Simulation summary

CdSnZn2Te4 (I-4), uniaxial strain ∥ [001]: -0.75% by DFT-HSE06 → average lateral strain 0.290 %
HfIr3 (Pm-3m) by PET-OMAD-S (machine-learned potential) → Hill-averaged shear modulus GH 151.5 GPa, Hill-averaged Young's modulus 383.6 GPa, elastic tensor component C11 412.7 GPa, elastic tensor component C12 203.2 GPa, elastic tensor component C44 194.0 GPa, ω_max(Γ) of the simulation cell 180.9 1/cm
CrB3 (R-3m), lattice fixed to that of WB3 by HSE03 → theoretical bandgap 0.0 eV
KIrS2 (R3m), +1.5% uniaxial strain along [0001] by DFT-PBEsol → theoretical lowest direct band-gap energy E_dir 1.254 eV
Ti6Ga2C (P4/mmm) by DFT-PBEsol (remark: without LO-TO splitting) → highest-frequency Γ mode without LO–TO splitting 724 1/cm
SrSnS3 (C2/m) by DFT-PBEsol → min. optical phonon freq. at Γ (imag. as negative) -52.28 1/cm
CdHg2ZnTe4 (I-4) by DFT-r2SCAN → electron effective mass 0.04 m_e
HfW2S2Se4 (P3m1) by DFT-r2SCAN (remark: doubtful: it includes the strain energy of another functional's geometry) → formation energy -0.8 eV per atom
TaNiAl2 (P4/mmm) by HISS (remark: without LO-TO splitting) → highest-frequency Γ mode without LO–TO splitting 365 1/cm
CaZnBi (I4/mmm) by PET-OMAD-S (machine-learned potential) → bulk modulus B 42 GPa
Na2H2ClF3 (Pm), biaxial ε∥ = +3%, (001) plane by DFT-PBEsol → volume 15 Å³/atom
GeSi2 (I41/amd) by SCAN → volume 21 Å³/atom
Mg3ZnO4 (P-43m) by DD-PBE0 → theoretical bandgap 5.6 eV
ZrWCoSi2 (F222) by mBEEF → magnetic moment 0.4 μB per atom
Zn2SnSiAs4 (I-42m), biaxial ε∥ = -0.8%, (001) plane by DFT-HSE06 (remark: without LO-TO splitting) → highest-frequency Γ mode without LO–TO splitting 421 1/cm
La4Si3GeO14 (Pm) by DFT-PBEsol (remark: without LO-TO splitting) → highest-frequency Γ mode without LO–TO splitting 981 1/cm
BaCaTe2 (P63/mmc) by DFT (LDA) → theoretical lowest direct band-gap energy E_dir 2.009 eV
PdAu2Sn4 (R-3m) by DFT-HSE06 → density of states N(E) averaged over approximately EF ± 0.2 eV 0.365 states/eV per atom, Hill-averaged shear modulus GH 17.46 GPa, Hill-averaged Young's modulus 48.92 GPa, elastic tensor component C11 107.7 GPa, elastic tensor component C12 75.24 GPa, elastic tensor component C13 63.84 GPa
InAlPAs (Pmm2), uniaxial strain ∥ [001]: +0.75% by DFT-PBEsol → min. optical phonon freq. at Γ (imag. as negative) 45.56 1/cm
AgCuSn (I4/mmm) by DFT-PBEsol → lattice parameter along the a axis 4.123 Å, unit-cell edge length c 12.59 Å, mass per unit volume 9.002 g/cm3, mean nearest-neighbour (NN) spacing 2.690 Å
tetragonal SiS2 (I-42d), uniaxial strain ∥ [110]: +0.75% by HSE12s → theoretical bandgap 4.3 eV
HfIn2Al (I-4m2) by SevenNet-0 (machine-learned potential) → elastic tensor component C11 96.15 GPa, elastic tensor component C12 101.4 GPa, elastic tensor component C13 57.06 GPa, elastic tensor component C33 125.4 GPa, elastic tensor component C44 14.67 GPa
FeNi2MgN (P4/mmm) by DFT-r2SCAN → volume 11 Å³/atom
reidite (ZrSiO4) (I41/a) by DFT-HSE06 → theoretical lowest direct band-gap energy E_dir 6.142 eV
RbCuO2 (Cmcm) by DFT-r2SCAN (remark: without LO-TO splitting) → highest-frequency Γ mode without LO–TO splitting 684 1/cm
TaCo2Cu (P4/mmm) by DFT-r2SCAN → electron-phonon resistivity at 300 K 10 μΩ·cm
α-AgGaO2 by DFT-r2SCAN (remark: without LO-TO splitting) → highest-frequency Γ mode without LO–TO splitting 668 1/cm; vs measured: highest zone-centre phonon = 674 cm⁻¹ (3-layer polytype, powder, Raman)
Ti2Ag2NiCuZn2 (P-4m2) by DFT-r2SCAN → formation energy -0.1 eV per atom
Al2AsSb (P-4m2), +2.4% (001) biaxial strain, out-of-plane dimension fixed by DFT-PBEsol → theoretical bandgap 0.6 eV
Pt4Cu (I4/m) by r2SCAN+D3(BJ) → theoretical bandgap 0.0 eV
ilmenite-type NaNbO3 (R-3) by DFT-r2SCAN → volume 13 Å³/atom; vs measured: volume = 12.83 Å³/atom (diffraction)
Zr4SnC2Sb (P-6m2) by DFT-r2SCAN → density of states N(E) averaged over approximately EF ± 0.2 eV 0.479 states/eV per atom